formula & symmetry & system & method & remark & result & experiment \\
\hline
monoclinic Hf₅Se₃S & No. 8 & fixed Ti₅Se₃S cell & r²SCAN & - & N(E) within ~0.2 eV of EF 0.452 states/eV per atom & - \\
monoclinic Cu₂InGa₄ intermetallic & No. 12 & - & SOGGA & - & mean atomic volume 16.6 A^3/atom & - \\
rhombohedral LaY₂B₆ (lanthanum yttrium boride) & No. 166 & +3% biaxial strain parallel to (0001) & mBEEF & - & mean atomic volume 13.2 A^3/atom & - \\
trigonal W₃TiC₂Ge₂ & No. 156 & - & r²SCAN & - & bulk modulus 224 GPa & - \\
monoclinic Hg₂SnSiP₄ & No. 5 & - & r²SCAN & - & unit-cell edge length a 8.178 Å; length of lattice vector b 11.11 Å; unit-cell edge length c 5.784 Å; crystallographic density Dx 6.003 g/cm^3; average nearest-neighbor distance ⟨dNN⟩ 2.368 Å & - \\
rhombohedral CuNbO₃ (copper niobium oxide) & No. 148 & - & MACE-MPA-0 (machine-learned potential) & without LO-TO splitting & highest phonon wavenumber at q = 0 (without LO–TO splitting) 674 1/cm & - \\
rhombohedral Ag₂WBr₆ (silver tungsten bromide) & No. 148 & +1.5% biaxial strain parallel to (0001) & LDA & - & 589 nm reflectivity 10.81 %; refractive index n (λ = 589 nm) 1.850; extinction coefficient k at 589 nm 0.418; refractive index n (λ = 193 nm) 2.285; extinction coefficient k at 193 nm 1.526 & - \\
tetragonal Ti₂Co₃Ni₂Al₃ intermetallic & No. 99 & - & r²SCAN & - & N(E) within ~0.2 eV of EF 0.585 states/eV per atom; spin polarization near the Fermi level 14.25 %; maximum atom-resolved spin moment 1.234 μ_B & - \\
monoclinic PbGe₂S₃ & No. 11 & fixed PbGe₂Se₃ cell & Hartree-Fock & - & calculated energy band gap 5.35 eV & - \\
rock salt aluminum nitride & - & [001] axis strained uniaxially by +1.5% & rVV10 & - & hole effective mass (harmonic mean over directions) 0.611 m₀; strain-induced change in total energy 1.651 meV atom⁻¹; σ (uniaxial, tension positive) 4.068 GPa & - \\
YNi2O6 & P-31m & - & GGA-PBEsol & - & N(E) within ~0.2 eV of EF 0.799 states/eV per atom; spin polarization near the Fermi level -23.88 %; maximum atom-resolved spin moment 0.076 μ_B & - \\
La2Mo4O15 & P21/c & +1% biaxial strain in the (001) plane & r²SCAN & - & longest Mo–X distance (X = first-shell neighbor) 1.819 Å; strain perpendicular to the (001) plane -0.770 % & - \\
trigonal VPt₃Se₄Te₄ & No. 156 & (0001)-layered antiferromagnetic order & rVV10 & - & net spin moment 0.00 μB/atom & - \\
monoclinic C₈H₈BrNO₂ & No. 4 & at 2 GPa & rVV10 & - & mean atomic volume 9.2 A^3/atom & C8H8BrNO2 (P21) at ambient pressure: volume 10.97 Å³/atom (296 K, diffraction) \\
ScAgSe2 & P-421m & - & GGA-PBEsol & - & crystallographic density Dx 6.155 g/cm^3; average nearest-neighbor distance ⟨dNN⟩ 2.633 Å; unit-cell edge length a 6.403 Å; unit-cell edge length c 4.090 Å; ⟨d⟩ from the Sc site to its 6 NNs 2.742 Å & ScAgSe2 (orthorhombic, AgErSe2 type, P212121): density 5.33 g/cm³ (X-ray density) \\
orthorhombic Ta₅Fe intermetallic & No. 65 & (110)-layered antiferromagnetic order & r²SCAN & - & crystallographic density Dx 15.74 g/cm^3; average nearest-neighbor distance ⟨dNN⟩ 2.728 Å & - \\
monoclinic InGa₆As₄Sb₃ & No. 8 & - & PET-OMat-S (machine-learned potential) & - & shear modulus (VRH average) 30.68 GPa; E_VRH 76.35 GPa; νH 0.244; empirically estimated Vickers hardness 4.633 GPa; longitudinal wave velocity of the polycrystalline aggregate 4.162 km s⁻¹; polycrystalline transverse sound velocity 2.422 km s⁻¹ & - \\
SrNiF4 & Cmcm & on the lattice of SrHgF4 & WC & - & net spin moment 0.33 μB/atom & - \\
TiVO4 & Pmn21 & on the lattice of VWO4 & r²SCAN & - & net spin moment 0.17 μB/atom & - \\
monoclinic TiSn₂Pt₂Se₁₀ (titanium tin platinum selenide) & No. 12 & at 1.5 GPa & LDA & - & N(E) within ~0.4 eV of EF 0.237 states/eV per atom & - \\
rhombohedral Co₃Al₂ intermetallic & No. 166 & - & MACE-MPA-0 (machine-learned potential) & - & shear modulus (VRH average) 40.49 GPa; E_VRH 110.1 GPa; stiffness matrix element C11 218.2 GPa; stiffness matrix element C12 125.2 GPa; stiffness matrix element C13 53.91 GPa; stiffness matrix element C33 270.8 GPa & - \\
monoclinic As₄Te₃S₃ & No. 8 & +2.4% biaxial strain parallel to (001) & r2SCAN+D3(BJ) & doubtful & average electron effective mass 0.28 m₀ & - \\
orthorhombic As₄N₆O & No. 58 & - & GGA-PBEsol & - & elastic-constant Debye temperature TD 438.1 K & - \\
L12 Pt3Ag & Pm-3m & +1% uniaxial strain along [110] & GGA-PBEsol & - & mean atomic volume 15.3 A^3/atom & unstrained Pt3Ag (Pm-3m): volume 14.83 Å³/atom (diffraction) \\